Calculated properties

Crystal & Space group & System & Method & Result & measured \\
\hline
tetragonal ordered Ga0.4Sc0.6N & I4/mmm, tetragonal & - & HSE06 & computed minimum direct band gap 1.525 eV & - \\
tetragonal Pb3SiO5 & I4/mcm, tetragonal & - & rev-vdW-DF2 & computed minimum direct band gap 1.879 eV & - \\
In3Al2PSb4 & C2 & +3% biaxial strain in the (001) plane & GW (G0W0@r2SCAN) & computed minimum direct band gap 0.812 eV & - \\
tetragonal KMg4PAs2 & P4/mmm, tetragonal & 2 GPa & QSGW & computed minimum direct band gap 2.017 eV & - \\
hexagonal HfSSe & P6_3mc, hexagonal & - & DD-RSH-CAM & computed minimum direct band gap 2.350 eV & - \\
stannite-type Cu2HgGeS4 & - & uniaxial ε_[100] = +2%, ε⊥ = 0 & HSE06 & computed minimum direct band gap 1.086 eV; E(ε) − E(0) 2.447 meV atom⁻¹; longitudinal stress in uniaxial tension (+) or compression (−) 1.925 GPa & unstrained Cu2HgGeS4 (high-temperature orthorhombic, Pmn21): band gap = 1.6 eV \\
orthorhombic ordered In0.75Ga0.25P & Amm2, orthorhombic & biaxially strained by +0.75% in the (001) plane & HSE06@PBE & computed minimum direct band gap 1.232 eV & In0.75Ga0.25P (P63mc): band gap = 1.6 eV (nanostructure, 10 K, photoluminescence assigned to band-to-band emission) \\
tetragonal MgCdPbHgSe4 & I-4, tetragonal & 4.5 GPa & LDA & computed minimum direct band gap 1.613 eV & - \\
rhombohedral Cs3MoO3H3 & R3, rhombohedral & -1% [1-100] uniaxial strain & WC & computed minimum direct band gap 2.857 eV & - \\
tetragonal ordered InP0.8Sb0.2 & I-4m2, tetragonal & -0.75% [001] uniaxial strain & r2SCAN & computed minimum direct band gap 0.460 eV & - \\
BSiSbN4 & R3 & - & HSE06 & computed minimum direct band gap 4.284 eV; reciprocal of the direction-averaged inverse hole effective mass 1.498 m0 & - \\
monoclinic C6H8O2 & C2/c, monoclinic & 4 GPa & rVV10 & computed minimum direct band gap 2.379 eV & - \\
Ag2SnS2Te & Cmc21 & +1.5% uniaxial strain along [100], other dimensions held & TASK & computed minimum direct band gap 1.064 eV & - \\
C4H8N10O8 & P-1 & +3% biaxial strain in the (001) plane & DD-r2SCANH & computed minimum direct band gap 5.512 eV & - \\
GaAl6NAs6 & Cm & +2.4% uniaxial strain along [100], other dimensions held & HSE06 & computed minimum direct band gap 0.983 eV & - \\
Sr3MgFe2O9 & P-3m1 & -1.5% biaxial strain in the (0001) plane & HSE06 & computed minimum direct band gap 1.726 eV; maximum spin magnetic moment on a single atom 2.741 μ_B & - \\